When Th(PO4)Br (space group P2_1/c) is calculated with r2SCAN+rVV10, the mean atomic volume is 16.0 Å^3/atom.
We ran r2SCAN+U on NiFeO(AsO4) (space group C2/c) and found that its mean atomic volume is 11.7 Å^3/atom.
When SrPtSb (space group P6_3/mmc) is calculated with r2SCAN, the mean atomic volume is 27.2 Å^3/atom.
When Cs4BSe2I3 (space group C2/m) is calculated with r2SCAN, the mean atomic volume is 52.7 Å^3/atom.
We ran r2SCAN on NaMg2PS (space group P3m1) and found that its mean atomic volume is 21.6 Å^3/atom.
We ran r2SCAN on CsNaH2 (space group I-42d) and found that its mean atomic volume is 23.8 Å^3/atom.
When ReC4N3 (space group R-3c) is calculated with r2SCAN, the mean atomic volume is 10.0 Å^3/atom.
We ran r2SCAN on MgAl2Ge2 (space group P-3m1) and found that its mean atomic volume is 19.6 Å^3/atom.
We ran r2SCAN on (PH4)(HF2) (space group P-42_1m) and found that its mean atomic volume is 9.3 Å^3/atom.
When Cu2ZnTcO6 (space group P-1) is calculated with r2SCAN, the mean atomic volume is 13.6 Å^3/atom.
When CeRhSi (space group P213) is calculated with r2SCAN, the mean atomic volume is 21.1 Å^3/atom.
We ran r2SCAN+rVV10 on Te (tellurium) (space group P-3m1) and found that its mean atomic volume is 33.5 Å^3/atom. In experiments on Te (P3221), the volume is 33.77 Å³/atom (diffraction).
We ran r2SCAN+rVV10 on YTiS3 (space group Pnma) and found that its mean atomic volume is 19.6 Å^3/atom.
When SbSI (space group Pnma) is calculated with r2SCAN, the mean atomic volume is 31.9 Å^3/atom. Experiment gives it a volume of 29.73 Å³/atom (diffraction).
When Li2BeGeO4 (space group Pc) is calculated with r2SCAN, the mean atomic volume is 9.3 Å^3/atom.
When ThPtPb (space group F-43m) is calculated with r2SCAN, the mean atomic volume is 26.9 Å^3/atom.
We ran r2SCAN on BaTaN2 (space group P4/nmm) and found that its mean atomic volume is 17.1 Å^3/atom.
When BaLaLuBe2O6 (space group Cm) is calculated with r2SCAN, the mean atomic volume is 13.1 Å^3/atom.
When Sr2LuVO6 (space group Cmc2_1) is calculated with r2SCAN, the mean atomic volume is 15.3 Å^3/atom.
When Zr4Ru7Ge6 (space group Im-3m) is calculated with r2SCAN, the mean atomic volume is 15.8 Å^3/atom.
We ran PBE on KNdPdO3 (space group C2/m) and found that its mean atomic volume is 16.2 Å^3/atom. Experimentally, it has a volume of 15.45 Å³/atom (294 K, diffraction).
When K3Cu3AuF12 (space group C2/c) is calculated with r2SCAN, the mean atomic volume is 14.8 Å^3/atom.
We ran r2SCAN on Sr2TaMoO6 (space group P2_1/c) and found that its mean atomic volume is 13.0 Å^3/atom.
We ran r2SCAN on YNi6Sn2 (space group P6mm) and found that its mean atomic volume is 14.8 Å^3/atom.
When NaTcO(PO4) (space group Pna21) is calculated with r2SCAN, the mean atomic volume is 13.4 Å^3/atom.
We ran r2SCAN on LiMoS2 (space group P-1) and found that its mean atomic volume is 15.4 Å^3/atom. Experimentally, it has a volume of 15.02 Å³/atom (diffraction).
When TiPdSn (space group P-62m) is calculated with r2SCAN, the mean atomic volume is 17.7 Å^3/atom.
We ran r2SCAN+rVV10 on TiTaTe4 (space group P-3m1) and found that its mean atomic volume is 27.3 Å^3/atom.
When Rb3Er(PO4)2 (space group P-3m1) is calculated with r2SCAN, the mean atomic volume is 16.1 Å^3/atom.
We ran r2SCAN+rVV10 on CdPdCl6 (space group C2) and found that its mean atomic volume is 24.6 Å^3/atom.
When YCu2Ga2 (space group I4/mmm) is calculated with r2SCAN, the mean atomic volume is 16.9 Å^3/atom.
We ran PBE on CuVO3 (space group C2/c) and found that its mean atomic volume is 64.0 Å^3/atom.